Simulation summary

Compound, Symmetry, System, Functional, Remark, Result, experiment
hafnium molybdenum phosphide (HfMoP), "P-62m, no. 189", "(10-10) surface, 17.8 Å thin film", PBEsol, -, calculated band gap 0.00 eV, -
cobalt nickel silicide (CoNi2Si6), "I4/mmm, no. 139", -, PBE, -, volume 13.1 Å³ per atom, -
zirconium titanium oxide (ZrTiO4), "P2/c, no. 13", -, PBE0, -, calculated band gap 5.02 eV, "ZrTiO4 (alloy, Pbcn): band gap 3.65 eV (diffuse reflectance at room temperature)"
rutile (TiO2), -, "(100) surface, 9.2 Å thin film", PBE, -, ionization potential 7.67 eV, "TiO2 (P42/mnm): ionisation energy 7.67 eV (single crystal, (110) face, UPS work function plus XPS valence-band edge)"
cobalt boride (CoB), "Pnma, no. 62", "(100) surface, 10.2 Å thin film", MACE-MPA-0 (machine-learned potential), -, surface energy 2.61 J/m², -
η-Hf3N2, R-3m, "(11-20) surface, 6.4 Å film", rev-vdW-DF2, -, density of states within about 0.2 eV of the Fermi level 0.704 states/eV per atom, -
tantalum tungsten silicide (Ta2WSi6), "C222, no. 21", "(001) surface, 19.6 Å thin film", PW91, -, density of states within about 0.2 eV of the Fermi level 0.491 states/eV per atom, -
InGaAlSb3, Imm2, -, B3LYP, -, calculated widest gap near the Fermi level 1.437 eV; calculated gap between filled and empty levels 1.437 eV, -
tungsten molybdenum oxide (WMoO6), "Pmma, no. 51", -, PET-MAD-S 1.6 (machine-learned potential), -, volume 14.1 Å³ per atom, -
MgZn3S2Se2(11-20), "P3m1, no. 156", 8.0 Å thin film, r2SCAN, doubtful: it includes the strain energy of another functional's geometry, surface energy 0.41 J/m², -
zirconium nitride (ZrN), "P63/mmc, no. 194", "(10-10) surface, 11.0 Å thin film", r2SCAN, -, work function 4.02 eV, ZrN (Fm-3m): work function 3.9 eV
Al5P2As3, "I-4m2, no. 119", -, SCAN, -, hole mass (harmonic mean over directions) 0.300 m_e, -
SnGe2WO8, Cmm2, -, PBEsol, -, lattice constant a 6.459 Å; lattice constant b 6.469 Å; lattice constant c 6.217 Å, -
BiSbSTe2, -, 2D form, LDA, doubtful: it includes the strain energy of another functional's geometry, formation energy -0.19 eV per atom, -
potassium molybdenum telluride (KMo3Te3), "P63/m, no. 176", -, PBEsol, -, lattice constant a 9.595 Å; lattice constant c 4.562 Å; density 6.481 g/cm³; mean distance to the nearest neighbour 2.843 Å; shortest distance between two atoms 2.626 Å, "a = 9.6, c = 4.6 Å"
aluminum tantalum oxide (AlTaO4), "I41md, no. 109", "(110) surface, 9.2 Å thin film", r2SCAN, -, mean distance to the nearest neighbour 1.868 Å; distance between the film's outermost nuclei 8.793 Å; shortest distance between two atoms 1.841 Å, -
molybdenum nitride (MoN), "P63/mmc, no. 194", "neutral O interstitial, cell size N_atoms = 32", PBE, -, density of states within about 0.4 eV of the Fermi level 0.377 states/eV per atom, -
indium gallium telluride (InGa3Te4), "I-42m, no. 121", -, MACE-MPA-0 (machine-learned potential), -, volume 30.0 Å³ per atom, -
SnSi3, Pmma, "(100) surface, 7.9 Å film, hydrogen-capped", r2SCAN, -, ionization potential 4.80 eV, -
SnGeS4, P2/m, -, PET-MAD-S 1.6+D3(BJ) (machine-learned potential), -, formation energy -0.46 eV per atom, -
TiIrBr6, C2, -, r2SCAN+rVV10, -, largest spin moment on one atom 0.914 μB, -
β-Ag2Te, P21/c, "Pb substituting for Ag (8-fold site), 12.5% Pb", LDA, -, calculated gap between filled and empty levels 0.000 eV, -
BiCrO3, R32, -, AM05+U, -, net magnetic moment 0.60 μB per atom, "BiCrO3 (C2/c): saturation moment per atom 0.01 μB (in a saturating field, approximate weak net moment of antiferromagnet, below 120 K)"
3R-WS2, -, "2D form, 1 layer thick", SevenNet-l3i5+D3(BJ) (machine-learned potential), -, cleavage energy 0.56 J/m², -